cubic Li1 Ru1 Si1 Ta1 in F-43m by PET-OMat-S (machine-learned potential) → bulk modulus B_0 185 GPa
hexagonal Al4SiC4, +1.5% strain applied along the [11-20] axis by LDA → theoretical lowest direct bandgap 1.825 eV; vs measured: unstrained Al4SiC4 (hexagonal wurtzite-type Al4SiC4, P63mc): smallest direct gap = 3.2 eV (phase modulated spectroscopic ellipsometry)
orthorhombic Cd2 Hg1 S1 Se3 Zn1 in Pmm2, +2.4% equibiaxial strain in (001) by mBJ → theoretical lowest direct bandgap 1.473 eV
orthorhombic Al4 As3 Sb1 in Pmm2, +1% biaxial strain parallel to (001), zero out-of-plane strain by r2SCAN+rVV10 → theoretical E_g 1.13 eV
monoclinic I1 Mg1 Sb1 Se2 in C2/m by MACE-MPA-0 (machine-learned potential) (remark: without LO-TO splitting) → highest optical phonon frequency at Γ 233 cm-1
trigonal In1 N3 Sc2 in P-3m1 by PET-OMAD-S (machine-learned potential) → G_Hill 114.7 GPa, Young's modulus E in the Hill approximation 288.1 GPa, elastic stiffness coefficient c11 385.1 GPa, elastic stiffness coefficient c12 118.7 GPa, elastic stiffness coefficient c13 103.2 GPa, elastic stiffness coefficient c33 353.2 GPa
BaSr5Mg2Ag4 in I4/mmm by SevenNet-l3i5 (machine-learned potential) (remark: without LO-TO splitting) → highest optical phonon frequency at Γ 139 cm-1
PbCrF6 in R-3 by optB86b-vdW (remark: doubtful: it includes the strain energy of another functional's geometry) → formation energy -2.53 eV per atom
rhombohedral Al6 As3 Ga1 P4 in R3m, +1% equibiaxial strain in (11-20) by GGA-PBEsol → strain along the (11-20) plane normal -0.604 %
rhombohedral Cd5 S1 Se3 Te1 in R3m by GGA-PBEsol → G_Hill 15.05 GPa, Young's modulus E in the Hill approximation 41.06 GPa, elastic stiffness coefficient c11 75.02 GPa, elastic stiffness coefficient c12 40.19 GPa, elastic stiffness coefficient c13 35.76 GPa, elastic stiffness coefficient c33 80.92 GPa
CaAgSeBr in R-3m, on the lattice of CaAgSeI by r2SCAN+D3(BJ) → lowest Γ-point phonon frequency excluding acoustic modes (imaginary reported as negative) 31.23 cm-1
In3Al2PSb4 in R3m, +1% biaxial strain in the (0001) plane by r2SCAN+SOC → theoretical E_g 0.00 eV
trigonal C2 Ge2 Ta1 V3 in P3m1 by HISS → average volume per atom 12.0 A^3/atom
tetragonal Al1 Ga1 N3 Sc1 in I4mm by GGA-PBEsol → average volume per atom 9.7 A^3/atom
cubic tungstic oxide in Pm-3m, strained +4.5% in shear between [001] and [110] by HISS+SOC → theoretical lowest direct bandgap 3.146 eV, strain-induced change in total energy 7.054 meV per atom, τ 3.776 GPa; vs measured: unstrained WO3 (P21/c): smallest direct gap = 3.5 eV (direct optical gap, photoelectrochemical)
orthorhombic Ge1 O4 Rh1 in Cmmm, uniaxial [010] strain of +2%, laterally clamped by MACE-MPA-0 (machine-learned potential) → lowest Γ-point phonon frequency excluding acoustic modes (imaginary reported as negative) 92.59 cm-1